YbPtSi (Pnma) was studied in r2SCAN, where its bulk modulus B equals 126 GPa.
La2CuTiS5 (Cmc2_1) was studied in r2SCAN, where its bulk modulus B equals 80 GPa.
Ca3Mg2Al4 (C2/m) was studied in r2SCAN, where its bulk modulus B equals 43 GPa.
Within r2SCAN, YRu2GeP (I4mm) is found to have a bulk modulus B of 162 GPa.
BaCaNiF6 (P-31c) was studied in r2SCAN+U, where its bulk modulus B equals 61 GPa.
Within r2SCAN, Nd3CuSiS7 (P63) is found to have a bulk modulus B of 72 GPa.
Fe2Ni (Pnma) was studied in r2SCAN, where its bulk modulus B equals 184 GPa. In experiments on Fe2Ni (alloy, Fm-3m), the bulk modulus is 101.6 GPa (298 K, adiabatic).
Within r2SCAN+rVV10, RbMo3Te3 (P6_3/m) is found to have a bulk modulus B of 34 GPa.
Within r2SCAN, MgAgAu (Cmcm) is found to have a bulk modulus B of 98 GPa.
Rb2(OH)Br (P21/m) was studied in r2SCAN+rVV10, where its bulk modulus B equals 18 GPa.
Ba2CdS3 (Pnma) was studied in r2SCAN+rVV10, where its bulk modulus B equals 47 GPa.
Within r2SCAN, Ni3Cu4Ge2 (P-62m) is found to have a bulk modulus B of 172 GPa.
Within r2SCAN+rVV10, C7H5NO5Pb (P2_1/c) is found to have a bulk modulus B of 31 GPa.
Within r2SCAN, Mg2Ir5SiB2 (P4/mbm) is found to have a bulk modulus B of 259 GPa.
YIrAl11 (C2/m) was studied in r2SCAN, where its bulk modulus B equals 103 GPa.
TmNi2Si2 (I4/mmm) was studied in r2SCAN, where its bulk modulus B equals 152 GPa.
Within r2SCAN+rVV10, Sr6RhPd (Amm2) is found to have a bulk modulus B of 21 GPa.
Within r2SCAN, Sr2Ag3Ga2 (Cmcm) is found to have a bulk modulus B of 49 GPa.
Within r2SCAN, ZrIrSi (Pnma) is found to have a bulk modulus B of 216 GPa.
Within r2SCAN, Ba2Zn2Ge (C2/m) is found to have a bulk modulus B of 30 GPa.
Within r2SCAN, VPd6Au (P4/mmm) is found to have a bulk modulus B of 182 GPa.
Within r2SCAN, Ta4Fe2N (Fd-3m) is found to have a bulk modulus B of 241 GPa.
Within r2SCAN, HfZr4O (C2/c) is found to have a bulk modulus B of 124 GPa.
La4Y3In4 (Immm) was studied in r2SCAN, where its bulk modulus B equals 48 GPa.